| Crystal | Space group | Case | Functional | Result | measured |
|---|---|---|---|---|---|
| antifluorite Na₂Te | - | - | WC | me* 0.22 m₀ | - |
| AuCs₂SbCl₆ | Fm3̄m, no. 225 | - | DFT-r2SCAN | calculated energy gap 0.40 eV | - |
| Na | P63/mmc | - | DFT-r2SCAN | phonon contribution to the basal-plane electrical resistivity at room temperature 2.859 μΩ cm; phonon contribution to the c-axis resistivity at room temperature 2.996 μΩ cm; electron-phonon coupling constant λ 0.166; electronic mean free path ℓ at room temperature 49.21 nm | Na (Im-3m): resistivity = 4.35 μΩ cm (conductivity), electron–phonon coupling constant = 0.16 (recommended thermodynamic lambda) |
| TiZrHfN₃ | I4mm, no. 107 | - | DFT-r2SCAN | cell length a 3.159 Å; c 13.46 Å; density 8.891 g/cc; average nearest-neighbor distance 2.186 Å | - |
| CaAl2Si2-type Cd₂BaAs₂ | P3̄m1, no. 164 | - | DFT-PBEsol | B0 51 GPa | - |
| 3R-InAgO₂ | - | at 20 gigapascals | PET-OMAD-S (machine-learned potential) | average volume per atom 12.9 Å³ per atom | InAgO2 (R-3m) at ambient pressure: volume = 14.63 Å³/atom (diffraction) |
| NaNCO | R3m | - | SevenNet-l3i5 (machine-learned potential) | E_f -1.01 eV per atom | formation enthalpy = -405 kJ/mol (298.15 K, critically evaluated thermochemical data) |
| rock-salt PbSe | Fm3̄m, no. 225 | (001)-plane biaxial strain: -1.6% | PET-MAD-S 1.6 (machine-learned potential) | energy difference ΔE with respect to the unstrained lattice 6.056 meV atom⁻¹; average in-plane stress (tensile positive) -2.167 GPa | - |
| AlB2-type TaB₂ | - | - | DFT-r2SCAN | ρ0λ within the basal plane 5.825 10⁻¹⁶ Ω m²; (ρλ)_c 5.535 10⁻¹⁶ Ω m² | - |
| ordered Sr₀.₂₅Ca₀.₇₅F₂ | Pm3̄m, no. 221 | - | PW91 | calculated energy gap 7.23 eV | - |
| AlLaSi | P6̄m2, no. 187 | - | DFT-r2SCAN | phonon contribution to the basal-plane electrical resistivity at room temperature 32.81 μΩ cm; phonon contribution to the c-axis resistivity at room temperature 43.25 μΩ cm; electron-phonon coupling constant λ 0.204; electronic mean free path ℓ at room temperature 13.68 nm | - |
| B₂NP | P3m1, no. 156 | (0001)-plane biaxial strain: +1.5% | DFT-PBEsol | me* 0.41 m₀ | - |
| YGaN2 | P3m1 | - | DFT-PBEsol | single-crystal elastic constant C33 180.8 GPa; single-crystal elastic constant C44 29.79 GPa; Voigt-Reuss-Hill Poisson ratio ν_VRH 0.368; aggregate compressional wave velocity VP 5.798 km s⁻¹; isotropic aggregate VS 2.649 km s⁻¹; θD from the mean sound velocity 363.6 K | - |
| normal spinel Al₂MgO₄ | - | biaxially strained by -4.5% in the (001) plane, cell otherwise fixed | rigid-ion Morse (force field) | energy difference ΔE with respect to the unstrained lattice 59.83 meV atom⁻¹; average in-plane stress (tensile positive) -25.06 GPa | - |
| tetragonal LaC₂ | - | - | DFT-r2SCAN | average volume per atom 17.1 Å³ per atom | volume = 16.95 Å³/atom (diffraction) |
| 2H-NbLiS₂ | - | at 6 gigapascals | PBE0@PBE | calculated energy gap 1.71 eV | - |